- ZnRhMg (Imma, No. 74): SCAN computed band gap 0.00 eV
- Al$_2$GaN$_3$ (P$\bar{3}$m1, No. 164), pressurized to 8 GPa: mBJ computed band gap 4.52 eV [experiment: Al2GaN3 (alloy, P63mc): band gap = 4.87 eV (film, optical transmittance and reflectance)]
- Al$_5$In$_2$As$_7$ (I$\bar{4}$m2, No. 119): DFT-r2SCAN computed band gap 1.60 eV
- Sr$_3$SSe$_2$ (Immm, No. 71): evGW0@r2SCAN computed band gap 3.83 eV
- Al$_6$InN$_7$ (R3m, No. 160), +1% [0001] uniaxial strain: HSE12s computed band gap 2.52 eV
- HfSr$_2$S$_4$ (Pbam, No. 55), +0.5% [010] uniaxial strain: DFT-r2SCAN computed band gap 1.88 eV
- Zr$_3$TiSSe$_7$ (P3m1, No. 156): PBEsol+DMFT computed band gap 0.00 eV
- Ag2B2Se3S (P1): DFT-PBEsol computed band gap 1.16 eV
- ZnCdMnO$_3$ (P$\bar{3}$m1, No. 164), in the MgCdZnO$_3$ lattice: r2SCAN+rVV10 computed band gap 0.00 eV
- α-GeTe (R3m), +1% biaxial strain in the (0001) plane, other dimensions held: DFT-HSE06 computed band gap 0.85 eV [experiment: unstrained GeTe (R3m): optical gap = 0.5 eV]
- NbKSe$_2$ (P6$_3$/mmc, No. 194): DFT-HSE06 computed band gap 1.21 eV
- ZnLuAsO (P4/nmm, No. 129): DFT-HSE06 computed band gap 1.73 eV
- MgCdSe2 (P-4m2), -2.4% biaxial strain in the (001) plane: DFT-HSE06 computed band gap 2.46 eV
- Ru$_2$LaMgGe$_2$ (P4mm, No. 99): DFT-HSE06 computed band gap 0.00 eV
- AlSc$_2$YN$_4$ (Cmmm, No. 65), +3.6% (010) biaxial strain, out-of-plane dimension fixed: r2SCANh computed band gap 1.37 eV
- W$_2$NbC$_2$ (R$\bar{3}$m, No. 166): DFT-r2SCAN computed band gap 0.00 eV
- CaSrO$_2$ (R$\bar{3}$m, No. 166): SCAN0 computed band gap 5.96 eV
- V$_2$O$_5$ (vanadium pentoxide) (P$\bar{1}$, No. 2), pressurized to 12 GPa: optB86b-vdW computed band gap 0.99 eV [experiment: V2O5 (Pmmn) at ambient pressure: band gap = 2.34 eV]
- LaBa$_3$ (P4/mmm, No. 123): DFT-HSE06 computed band gap 0.00 eV
- Nb$_2$MoTaTi$_2$C$_6$ (C2, No. 5), ε$_{biax}$ = -0.5% in the (001) plane: DFT-PBEsol computed band gap 0.00 eV
- NbZrN$_2$ (Pmmn, No. 59): DFT-HSE06 computed band gap 0.00 eV
- TiTaNbRh (F-43m): DFT-HSE06 computed band gap 0.00 eV
- RuMoNbC (P$\bar{6}$m2, No. 187): DFT-HSE06 computed band gap 0.00 eV
- SnPdS$_2$ (R$\bar{3}$m, No. 166), in the PdSnSe$_2$ lattice: DFT-r2SCAN computed band gap 0.00 eV
- ZrNb2Mo3 (P4/mmm), on the lattice of TiNb2Mo3: rev-vdW-DF2 computed band gap 0.00 eV
- MgBaO$_2$ (P4/nmm, No. 129): DFT-r2SCAN computed band gap 3.19 eV
- chalcopyrite zinc silicon phosphide, ε$_{biax}$ = -1% in the (100) plane: DFT-PBEsol computed band gap 1.06 eV [experiment: ZnSiP2 (chalcopyrite, I-42d): band gap = 2.1 eV (earlier experiments on single crystals)]
- In2S3 (R-3c), +0.5% biaxial strain in the (10-10) plane: AM05 computed band gap 0.34 eV [experiment: unstrained In2S3 (β, I41/amd): band gap = 2.1 eV (indirect)]
- Ir2Co5NiGe4 (Fmm2): DFT-HSE06 (remark: doubtful: the cell isn't fully relaxed) computed band gap 0.00 eV
- SrSnO$_3$ (strontium stannate) (Cmcm, No. 63), -0.8% [100] uniaxial strain: PBEsol+D3 computed band gap 2.18 eV [experiment: unstrained SrSnO3 (Pnma): band gap = 4.16 eV]
- GaBr$_2$I (P6$_3$/mmc, No. 194), ε$_{biax}$ = -1% in the (11$\bar{2}$0) plane: HISS computed band gap 2.13 eV
- In$_3$Zr (I4/mmm, No. 139): HSEsol computed band gap 0.00 eV